First-principles data

Cd4ZnTe5 (space group Cm), S substituting for Te (site 3 of 5), 1 in 15 by TPSSh => calculated largest energy gap near the Fermi level 1.546 eV, calculated electronic gap between occupied and empty levels 1.546 eV; vs experiment: undoped Cd4ZnTe5 (alloy, F-43m): band gap = 1.57 eV (300 K, optical transmission cut-on)
SrHfO3 (space group Cmcm) by DD-RSH-CAM => calculated largest energy gap near the Fermi level 6.870 eV, calculated electronic gap between occupied and empty levels 6.870 eV; vs experiment: SrHfO3 (cubic perovskite, Pm-3m): band gap = 6.1 eV
hexagonal β-CuCNS, Se(N) defect, 1 out of 8 by r2SCAN meta-GGA => calculated largest energy gap near the Fermi level 1.119 eV, calculated electronic gap between occupied and empty levels 0.000 eV; vs experiment: undoped CuCNS (P63mc): band gap = 3.6 eV
Mg2Cd5Te7 (space group R3m), Sb(Te) defect (site 6 of 7), 1 out of 21 by HLE17 (remark: doubtful: the moment doesn't fit the electron count, so bands are partly filled on this k-mesh) => calculated largest energy gap near the Fermi level 1.317 eV, calculated electronic gap between occupied and empty levels 0.000 eV
Ag2VPO6 (space group C2/m) by HSE06 hybrid DFT => calculated largest energy gap near the Fermi level 3.455 eV, calculated electronic gap between occupied and empty levels 3.455 eV
chalcopyrite AgInS2 (space group I-42d), Cd substituting for Ag, 1 in 8 by HSE06 hybrid DFT => calculated largest energy gap near the Fermi level 1.267 eV, calculated electronic gap between occupied and empty levels 0.000 eV; vs experiment: undoped AgInS2 (chalcopyrite, I-42d): band gap = 1.9 eV
CdGa4O7 (space group C2/c) by GW (G0W0@r2SCAN) => calculated largest energy gap near the Fermi level 3.981 eV, calculated electronic gap between occupied and empty levels 3.981 eV
Zr2TiSiO8 (space group Cmm2), Bi substituting for Zr (site 1 of 2), 1 in 8 by HSEsol => calculated largest energy gap near the Fermi level 1.435 eV, calculated electronic gap between occupied and empty levels 0.889 eV, net spin magnetization integrated over the cell 1 μB, largest atomic spin magnetic moment 0.174 μB
InAl2As3 (space group P1) by r2SCAN meta-GGA => calculated largest energy gap near the Fermi level 1.486 eV, calculated electronic gap between occupied and empty levels 1.486 eV
Y2O2Te (space group I4/mmm) by r2SCAN meta-GGA => calculated largest energy gap near the Fermi level 1.442 eV, calculated electronic gap between occupied and empty levels 1.442 eV
La6IrO12 (space group R-3) by DSH (remark: doubtful) => calculated largest energy gap near the Fermi level 3.077 eV
ZrSn4S2Se8 (space group P3m1) by HISS => calculated largest energy gap near the Fermi level 1.421 eV, calculated electronic gap between occupied and empty levels 1.421 eV
Mg2VI6 (space group P-31m), neutral I(Mg) defect, supercell of 27 atoms by HISS (remark: doubtful) => calculated largest energy gap near the Fermi level 1.946 eV, net spin magnetization integrated over the cell 12 μB
AgH3NBr (space group P21/m), Pb(Ag) defect, 1 out of 8 by revTPSS => calculated largest energy gap near the Fermi level 1.819 eV, calculated electronic gap between occupied and empty levels 0.384 eV
Ca8N4Se (space group I-4m2), neutral Ca(i) defect, supercell of 26 atoms by DD-r2SCANH => calculated largest energy gap near the Fermi level 0.386 eV
ordered Rb1.5Na0.5RuO4 (space group P-3m1), neutral V(Ru) defect, supercell of 42 atoms by HSE06 hybrid DFT => calculated largest energy gap near the Fermi level 2.507 eV, calculated electronic gap between occupied and empty levels 2.507 eV, net spin magnetization integrated over the cell 16 μB, largest atomic spin magnetic moment 1.594 μB
BaLa2PdO5 (space group P4/mbm) by DD-PBE0 => calculated largest energy gap near the Fermi level 4.482 eV, calculated electronic gap between occupied and empty levels 4.482 eV
Cd5Zn2Se3Te4 (space group P1) by vdW-DF3-opt1 => calculated largest energy gap near the Fermi level 0.499 eV, calculated electronic gap between occupied and empty levels 0.499 eV
CdAlBiTe (space group R3m) by r2SCAN+D3(BJ)-ATM => calculated largest energy gap near the Fermi level 0.454 eV, calculated electronic gap between occupied and empty levels 0.454 eV
Ca3BPO3 (space group P63/mmc), As(P) defect, 1 out of 6 by HSE06 hybrid DFT => calculated largest energy gap near the Fermi level 3.247 eV, calculated electronic gap between occupied and empty levels 3.247 eV
NiSe2O5 (space group C2/c) by BEEF-vdW => calculated largest energy gap near the Fermi level 1.512 eV, calculated electronic gap between occupied and empty levels 1.512 eV
Pb8Se3Te5 (space group P-4m2), neutral Te interstitial, 32-atom cell by DD-PBE0 (remark: doubtful: the step to a band edge, which was taken from another method's bands, may not hold here) => calculated largest energy gap near the Fermi level 0.614 eV, calculated electronic gap between occupied and empty levels 0.614 eV
ordered Cd0.5Zn0.5Se (space group C2) by r2SCAN meta-GGA => calculated largest energy gap near the Fermi level 1.325 eV, calculated electronic gap between occupied and empty levels 1.325 eV; vs experiment: Cd0.5Zn0.5Se (alloy, F-43m): band gap = 2.1 eV (experimental value quoted from Adachi's 2009 compilation)
Rb2CuBr3 (space group Pnma), neutral Cu(i) defect, supercell of 48 atoms by DFT (PBEsol) (remark: doubtful: the moment doesn't fit the electron count, so bands are partly filled on this k-mesh) => calculated largest energy gap near the Fermi level 1.476 eV, calculated electronic gap between occupied and empty levels 0.000 eV
Mg2Zn5O7 (space group R-3m), Al(Zn) defect (site 2 of 3), dopant: Al, 6.67% by DFT (PBEsol) => calculated largest energy gap near the Fermi level 1.424 eV, calculated electronic gap between occupied and empty levels 0.000 eV
wurtzite ZnSe (space group P63mc), Te substituting for Se, 1 in 18 by r2SCAN meta-GGA => calculated largest energy gap near the Fermi level 1.842 eV, calculated electronic gap between occupied and empty levels 1.842 eV; vs experiment: undoped ZnSe (wurtzite, P63mc): band gap = 2.8 eV (300 K, direct)
ordered In0.6Ga0.4P0.2As0.8 (space group Cm), neutral Ga(As) defect (site 4 of 4), supercell of 30 atoms by HSE06 hybrid DFT => calculated largest energy gap near the Fermi level 0.521 eV, calculated electronic gap between occupied and empty levels 0.000 eV
In7GaSe7S (space group Pm), neutral Se vacancy (site 2 of 7), 32-atom cell by r2SCAN meta-GGA => calculated largest energy gap near the Fermi level 0.598 eV, calculated electronic gap between occupied and empty levels 0.598 eV
HgO (space group P3221) by DFT-LDA => calculated largest energy gap near the Fermi level 1.317 eV, calculated electronic gap between occupied and empty levels 1.317 eV; vs experiment: HgO (Pnma): band gap = 2.19 eV (photoconductivity)
KLiPdCl6 (space group P312) by HSE06 hybrid DFT => calculated largest energy gap near the Fermi level 2.866 eV, calculated electronic gap between occupied and empty levels 2.866 eV
GaAl2As3 (space group P3m1), S substituting for As (next to 1 Al and 3 Ga), 1 in 12 by r2SCAN meta-GGA => calculated largest energy gap near the Fermi level 1.163 eV, calculated electronic gap between occupied and empty levels 0.000 eV
SnSi2Ge3 (space group P21), Al(Sn) defect, 1 out of 4 by DFT (PBEsol) => calculated largest energy gap near the Fermi level 0.337 eV, calculated electronic gap between occupied and empty levels 0.000 eV